[DFT (PBE)] BaMn₂S₂ [I4/mmm, tetragonal]: magnetic moment = 0.00 μB per atom
[r2SCAN meta-GGA] TmTi₃Bi₄ [Fmmm, orthorhombic] (remark: 4f levels left out): theoretical band gap = 0.00 eV
[PBEsol+DMFT at 600 K] LiCu₃O₄ [Cmmm, orthorhombic], double counting: following, kelvin: 600: DMFT magnetic-ion character of the band-edge states (lesser of the two edge values, 0 if there is no gap or a broad band defines it) = 0.0 %
[r2SCAN+rVV10] CsBaF3 [R3c]: formation energy per atom = -3.63 eV atom⁻¹
[r2SCAN meta-GGA] ordered Mg₀.₅Cd₀.₅S [P2₁3, cubic]: magnetic moment = 0.00 μB per atom
[r2SCAN meta-GGA] Co₂NiGe₂ [P6̄m2, hexagonal]: highest magnetic moment on any atom = 1.53 Bohr magnetons, μ_0M_s = 0.00 T, modulus of the electron spin polarization P(EF) = 0.0 %, energy advantage of parallel spin alignment over the best alternative arrangement = -71 meV per magnetic atom
[HSE06 hybrid DFT] RbTlO [C2/m, monoclinic]: magnetic moment = 0.00 μB per atom
[r2SCAN meta-GGA] ScCoP [Pnma, orthorhombic], spin-paired calculation: formation energy per atom = -1.13 eV atom⁻¹
[DFT (PBE)] hexagonal CuS: volume per atom = 17.2 Å^3/atom [expt.: volume 16.82 Å³/atom (55 K, diffraction)]
[r2SCAN+U] CsCrF3 [P3121]: mass density = 4.85 g/cm^3, ΔE vs. competing phases = 58 meV/atom
[r2SCAN+U] CrWF6 [R-3]: theoretical direct gap Eg^dir = 3.39 eV
[r2SCAN meta-GGA] RhNbO4 [Imma]: theoretical direct gap Eg^dir = 0.70 eV
[r2SCAN meta-GGA] PbTi₂SnO₆ [Pmm2, orthorhombic]: volume per atom = 13.4 Å^3/atom
[PBEsol+U+V (U and V by linear response)] TiTcO₄ [Cmmm, orthorhombic], element: Tc: energy gap at the PBEsol+U+V level = 2.31 eV
[r2SCAN meta-GGA] MoAlB₄ [P6/mmm, hexagonal]: bulk elastic modulus = 244 GPa
[r2SCAN+rVV10] CsPbCl₃ [C2/c, monoclinic]: formation energy per atom = -1.76 eV atom⁻¹
[r2SCAN meta-GGA] Co₁₃Ni₁₀B₆ [Fm3̄m, cubic]: formation energy per atom = -0.11 eV atom⁻¹
[HSE06 hybrid DFT] CuZn₂AlSe₄ [P4̄2c, tetragonal]: theoretical band gap = 2.23 eV
[r2SCAN+U] Ac₂NiPdO₆ [P2₁/c, monoclinic]: magnetic moment = 0.00 μB per atom
[r2SCAN+U+rVV10] CuTiCl₆ [P2, monoclinic]: mass density = 2.58 g/cm^3, ΔE vs. competing phases = 66 meV/atom
[DFT (PBEsol)] Zr₅Pb₃O [P6₃/mcm, hexagonal]: volume per atom = 20.0 Å^3/atom
[r2SCAN+rVV10] ZrSiS [P4/nmm, tetragonal]: mass density = 4.94 g/cm^3, ΔE vs. competing phases = -118 meV/atom, cohesive energy = 6.02 eV atom⁻¹, density of states at the Fermi level = 0.12 per eV per atom [expt.: density 4.91 g/cm³ (tetragonal, directly measured density)]
[r2SCAN+rVV10] KRh2Sb2 [I4/mmm]: theoretical band gap = 0.00 eV
[HSE06 hybrid DFT] Ba₂TiO₄ [P2₁/c, monoclinic]: theoretical band gap = 5.76 eV
[r2SCAN meta-GGA] Li₂MnF₆ [I4₁/amd, tetragonal]: volume per atom = 22.2 Å^3/atom [expt.: Li2MnF6 (P-3m1): volume 10.44 Å³/atom (diffraction)]
[r2SCAN+rVV10] Mo₂Ir [Cmcm, orthorhombic]: formation energy per atom = -0.06 eV atom⁻¹
[r2SCAN meta-GGA] LiNiAc₂O₆ [Fm3̄m, cubic]: formation energy per atom = -2.51 eV atom⁻¹
[r2SCAN+rVV10] Cs2TlBiF6 [Fm-3m]: mass density = 5.76 g/cm^3, ΔE vs. competing phases = 41 meV/atom, cohesive energy = 3.81 eV atom⁻¹
[r2SCAN meta-GGA] RbK₂Mo₃As₃ [P2₁/m, monoclinic]: formation energy per atom = -0.36 eV atom⁻¹
[DFT (PBE)] Ag₂Ba₂Se₃ [R3̄m, rhombohedral]: formation energy per atom = -1.17 eV atom⁻¹
[DFT (PBE)] perovskite GdMnO₃: highest magnetic moment on any atom = 6.77 Bohr magnetons, μ_0M_s = 0.59 T, energy advantage of parallel spin alignment over the best alternative arrangement = -29 meV per magnetic atom
[r2SCAN+rVV10] Li₂Cu [Ibam, orthorhombic]: formation energy per atom = 0.04 eV atom⁻¹